Computed values

| Compound | Space group | System | Functional | Volume [Å³ per atom] | measured |
|---|---|---|---|---|---|
| C3H9ClSi | P21/m | - | HSE06+D3 | 11.2 | volume 11.72 Å³/atom (157 K, diffraction) |
| CdZnSe2 | P3m1 | - | DFT-r2SCAN | 25.8 | - |
| Rb2NiH4 | I4/mmm | - | DFT-PBEsol | 19.2 | - |
| Mn2Co3PtNi2 | Pmm2 | - | r2SCAN+rVV10 | 12.0 | - |
| Mg2Zn2STe3 | R3m | - | DFT-r2SCAN | 28.6 | - |
| WS2 | P-6m2 | at 1.5 GPa | LDA+SOC | 18.4 | WS2 (R3m) at ambient pressure: volume 17.74 Å³/atom (diffraction) |
| Zr5Al3 | I4/mcm | under uniaxial strain of -0.75% in the [001] direction | EAM (force field) | 21.5 | - |
| Ba2LuRuO6 | P4/mmm | - | SevenNet-l3i5 (machine-learned potential) | 14.8 | Ba2LuRuO6 (Fm-3m): volume 14.15 Å³/atom (diffraction) |
| HfPd2In | P4/mmm | +0.8% (001) biaxial strain | DFT (LDA) | 17.4 | - |
| Ag2Cu2AlInGa2Se4Te4 | C2 | +2% (100) biaxial strain | DFT-r2SCAN | 27.5 | - |
| C7H8N4S | P21 | -2% (001) biaxial strain | HSE06+D3 | 9.9 | unstrained C7H8N4S (P21): volume 10.49 Å³/atom (296 K, diffraction) |
| BaAs | P-6m2 | - | PET-MAD-S 1.6 (machine-learned potential) | 36.0 | - |